We ran r2SCAN+rVV10 on a Na (100) [Im-3m]/Ge (110) [Fd-3m] stack, coincidence cell 4 and found that its shortest interatomic distance across the interface is 2.86 Å and its interface dipole Δ is -2.23 eV.

We ran r2SCAN+rVV10 with HSE06 band edges on Zr3GeO8 (001) [I-42m] covered by GaF3 (01-12) [R-3c] and found that its VBO (GaF3 − Zr3GeO8) is -2.62 eV and its CBO (GaF3 − Zr3GeO8) is -0.572 eV.

We ran r2SCAN+rVV10 on a SnO2 (100) [P42/mnm]/BaTiO3 (11-20) [R3m] stack and found that its work of separation W_sep is 1.87 J/m^2, its shortest interatomic distance across the interface is 1.94 Å and its interface dipole Δ is 1.72 eV.

We ran r2SCAN+rVV10 on a Nb2AlC (0001) [P63/mmc]/CaSnF6 (01-12) [R-3] stack (remark: this method failed a lab check: work of separation) and found that its work of separation W_sep is 2.62 J/m^2.

When erbium trialuminide (ErAl3) in Pm-3m, cubic is calculated with r2SCAN, the V/N is 18.6 Å3/atom.

We ran a dielectric-dependent hybrid with spin–orbit coupling on the BiGaO3/NaSbO3 interface grown on Ba0.5Sr0.5TiO3(001) (remark: this method failed a lab check: barrier for electrons) and found that its CBO (NaSbO3 − BiGaO3) is -1.66 eV.

We ran r2SCAN+rVV10 with HSE06 band edges on a LaPd3 (110) [Pm-3m]/CuI (110) [F-43m] Schottky contact (remark: this method failed a lab check: a barrier's change between two metals on one substrate) and found that its Schottky barrier Φn is 1.76 eV and its Schottky barrier Φp is 0.799 eV.

We ran r2SCAN+rVV10 on a NaF (100) [Fm-3m]/PbSe (100) [Fm-3m] stack and found that its work of separation W_sep is 0.314 J/m^2, its shortest interatomic distance across the interface is 2.89 Å and its interface dipole Δ is -0.978 eV.

When a TaGe2 (10-10) [P6222]/CaO (100) [Fm-3m] Schottky contact is calculated with r2SCAN+rVV10 with HSE06 band edges (remark: this method failed a lab check: a barrier's change between two metals on one substrate), the Schottky barrier Φn is 1.66 eV and the Schottky barrier Φp is 3.65 eV.

We ran r2SCAN+rVV10 on Ni (001)/rutile-structured SiO2 (110) (remark: this method failed a lab check: a work of adhesion's change between two substrates) and found that its work of separation W_sep is 1.39 J/m^2, its metal–substrate work of adhesion Wa (not exceeding 2σ_metal) is 1.39 J/m^2 and its wetting angle θ is 122 °. In experiments on Ni on SiO2, the work of adhesion is 1.02 J/m² (liquid metal, sessile drop).

When a TaB2/InAs (110) Schottky contact is calculated with r2SCAN, the areal energy density of the interface is 1.31 J/m^2.

When a LaH2 (110) [Fm-3m]/MgO (100) [Fm-3m] stack, coincidence cell 2 is calculated with r2SCAN+rVV10 (remark: this method failed a lab check: work of separation), the work of separation W_sep is 0.810 J/m^2.

We ran r2SCAN+rVV10 with HSE06 band edges on P63/mmc LaSeF(10-10) on F-43m ZnS(110) and found that its VBO (LaSeF − ZnS) is 0.440 eV and its CBO (LaSeF − ZnS) is -0.516 eV.

When a Ta (110) [Im-3m]/Ge (100) [Fd-3m] stack, coincidence cell 3 is calculated with r2SCAN+rVV10, the shortest interatomic distance across the interface is 2.59 Å and the interface dipole Δ is 0.508 eV.

We ran HSE06 on the cesium potassium germanide CsK3Ge9 in I4mm, tetragonal and found that its calculated minimum vertical gap between the valence and conduction bands is 1.66 eV.

We ran r2SCAN+rVV10 on a CaTe (100) [Fm-3m]/Ca4P2O (001) [I4/mmm] stack, coincidence cell 2 and found that its work of separation W_sep is 0.414 J/m^2, its shortest interatomic distance across the interface is 3.13 Å and its interface dipole Δ is 0.365 eV.

When a HgIn (01-12) [R-3m]/Si (111) [Fd-3m] Schottky contact, coincidence cell 2 is calculated with r2SCAN+rVV10 with HSE06 band edges (remark: this method failed a lab check: a barrier's change between two metals on one substrate), the Schottky barrier Φn is 0.563 eV and the Schottky barrier Φp is 0.553 eV.

When delafossite CuGaO2 in R-3m is calculated with r2SCAN, the V/N is 10.9 Å3/atom. Measurements on CuGaO2 (R-3m) find a volume of 11.32 Å³/atom (diffraction).

We ran r2SCAN+rVV10 on a KF (100) [Fm-3m]/Sb2S3 (100) [Pnma] stack and found that its work of separation W_sep is 0.189 J/m^2, its shortest interatomic distance across the interface is 3.15 Å and its interface dipole Δ is -0.533 eV.

When Si (100) [Fd-3m] covered by LiH (100) [Fm-3m] is calculated with r2SCAN+rVV10 with HSE06 band edges, the VBO (LiH − Si) is -1.70 eV and the CBO (LiH − Si) is 1.15 eV.

When I4/mcm FeSn2(100) on P63mc ZnO(10-10) is calculated with r2SCAN+rVV10 (remark: this method failed a lab check: work of separation), the work of separation W_sep is 1.74 J/m^2.

We ran r2SCAN on the tantalum vanadium germanide Ta2V3Ge in P63/mmc, hexagonal and found that its net spin moment is 0.00 Bohr magnetons per atom.

We ran r2SCAN+rVV10 with HSE06 band edges on HfO2 (110) [Pca21] covered by Lu2Sn2O7 (110) [Fd-3m] and found that its VBO (Lu2Sn2O7 − HfO2) is -0.459 eV and its CBO (Lu2Sn2O7 − HfO2) is -2.05 eV.

We ran r2SCAN+rVV10 with HSE06 band edges on the 1L-MoTe2/NiAl (110) interface (remark: this method failed a lab check: a barrier's change between two contacts, against spectra) and found that its Schottky barrier Φn is 0.560 eV and its Schottky barrier Φp is 0.815 eV.

When MgTe2O5 (110) [Pbcn] covered by CdS (110) [F-43m], coincidence cell 2 is calculated with r2SCAN+rVV10 with HSE06 band edges, the VBO (CdS − MgTe2O5) is 0.454 eV and the CBO (CdS − MgTe2O5) is -0.707 eV.

We ran r2SCAN on Sb on CdSe(0001) and found that its areal energy density of the interface is 0.378 J/m^2.

When Fm-3m Ir(100) on Fm-3m TiC(100) is calculated with r2SCAN+rVV10, the work of separation W_sep is 4.03 J/m^2, the shortest interatomic distance across the interface is 2.10 Å and the ΔΦ (Ir relative to TiC) is 1.12 eV.

We ran r2SCAN on the hafnium tantalum carbide Hf2Ta2C3 in R-3m, rhombohedral and found that its net spin moment is 0.00 Bohr magnetons per atom.

When an YN (100) [Fm-3m]/SrO2 (001) [I4/mmm] stack is calculated with r2SCAN+rVV10, the work of separation W_sep is 1.44 J/m^2, the shortest interatomic distance across the interface is 2.28 Å and the interface dipole Δ is 0.225 eV.

We ran r2SCAN on Hf5Al4 in P63/mcm and found that its net spin moment is 0.00 Bohr magnetons per atom.

When C49-TiSi2 on Si(001) is calculated with r2SCAN with HSE06 band edges, the Schottky barrier Φn is 0.532 eV and the Schottky barrier Φp is 0.587 eV.

We ran r2SCAN+rVV10 on Sc3Ti2Ta2AlB8C2 in P-6m2, hexagonal and found that its E_form is -0.91 eV/atom.